First-principles data

formula & symmetry & system & theory & remark & result & measured \\
\hline
Fe4Ni15Ge & Cm & (001) surface & RPBE & on the second side of (001), C next to Ni, O to Fe and Ni & RPBE energy of CO$_2$ fragments coadsorbed on neighboring sites 0.09 eV & - \\
Zr2WCd2 & I4/mmm & (001) surface, slab: large & RPBE & - & RPBE adsorption energy of H 0.00 eV; RPBE adsorption energy of N 0.20 eV; hydrogen adsorption energy minus nitrogen adsorption energy calculated with the RPBE functional -0.21 eV & - \\
Cu$_2$ZnSiS$_4$(001) slab & P2$_1$/m & - & r²SCAN+rVV10 & perhaps lowered by a distortion & surface formation energy 0.31 J m⁻² & - \\
Ti$_2$Ag$_2$C & R$\bar{3}$m & - & r²SCAN & - & formation energy -0.43 eV atom⁻¹ & - \\
TlNbF$_8$ & P$\bar{1}$ & - & r²SCAN+rVV10 & - & formation energy -2.79 eV atom⁻¹ & - \\
CaPt$_3$Ti$_4$O$_{12}$ & Im$\bar{3}$ & - & HSE & - & magnetic moment per atom 0.00 μ_B/atom & - \\
BiCu$_3$Se$_4$(102) slab & I$\bar{4}$2m & - & the study of adsorption in HSE06 (starting from r²SCAN's structures) & - & ΔE_H* (HSE06) -0.31 eV; ΔE_S* (HSE06) 0.81 eV; E$_{ads}$(H) − E$_{ads}$(S) (HSE06) -1.13 eV & - \\
Li$_2$CaMgAl$_2$N$_4$ & P$\bar{1}$ & - & r²SCAN & - & r2SCAN high-frequency relative permittivity 4.65 & - \\
PbTiO$_4$ & P2$_1$/c & - & r²SCAN+rVV10 & - & bulk modulus K 142 GPa & - \\
ZrGeSi & I4$_1$/amd & - & r²SCAN & - & calculated density 6.07 g/cm3; energy above the convex hull of competing phases 9 meV per atom; cohesive energy per atom 5.39 eV atom⁻¹; DOS at E$_F$ 0.20 per eV per atom & - \\
TcBe$_3$(11$\bar{2}$0) slab & P6$_3$/mmc & - & r²SCAN & - & surface formation energy 2.21 J m⁻² & - \\
Cs$_3$BP$_2$ & C2/c & - & HSEsol & - & volume 35.5 Å³ per atom & volume 36.78 Å³/atom (diffraction) \\
Ir$_2$Ga & Pmma & $\mathrm{V_{Ir}}^{0}$ center, Ir-rich & r²SCAN & - & formation enthalpy 0.80 eV & - \\
NdZnAsO & R$\bar{3}$m & - & r²SCAN & - & formation energy -1.99 eV atom⁻¹ & - \\
HfNbO4 & C2/c & - & r²SCAN & - & formation energy -3.23 eV atom⁻¹ & - \\
MgGaAlO$_4$(011) slab & Imma & - & r²SCAN & - & surface formation energy 2.11 J m⁻² & - \\
BiCuSe$_2$(0001) slab & P$\bar{3}$m1 & - & r²SCAN+rVV10 & - & surface formation energy 0.15 J m⁻² & - \\
Bi3Ni2CoO8 & Pmc21 & - & r²SCAN+U & - & G-modulus 41 GPa; Young's modulus 107 GPa & - \\
In$_3$Ga$_4$Al$_5$As$_{12}$ & I$\bar{4}$ & - & r²SCAN & - & bulk modulus K 70 GPa & - \\
VRu$_3$Ir$_2$(11$\bar{2}$1) slab & P$\bar{6}$2m & - & r²SCAN & - & surface formation energy 3.05 J m⁻² & - \\
CsK3SeS & R-3m & - & HSE & - & calculated smallest direct gap 3.04 eV; calculated band gap including spin-orbit coupling 2.82 eV; calculated density 2.56 g/cm3; energy above the convex hull of competing phases 21 meV per atom & - \\
Tl$_3$In(SO$_4$)$_4$F$_4$ & P$\bar{1}$ & - & r²SCAN+rVV10 & - & calculated density 5.19 g/cm3; energy above the convex hull of competing phases 2 meV per atom; cohesive energy per atom 4.08 eV atom⁻¹ & - \\
HfZr$_2$Al$_{12}$C$_{12}$ & P$\bar{3}$1m & - & HSE & - & calculated band gap including spin-orbit coupling 0.33 eV & - \\
Sr$_6$Ga$_2$As$_2$Se$_5$ & R$\bar{3}$m & - & r²SCAN+rVV10 & - & magnetic moment per atom 0.00 μ_B/atom & - \\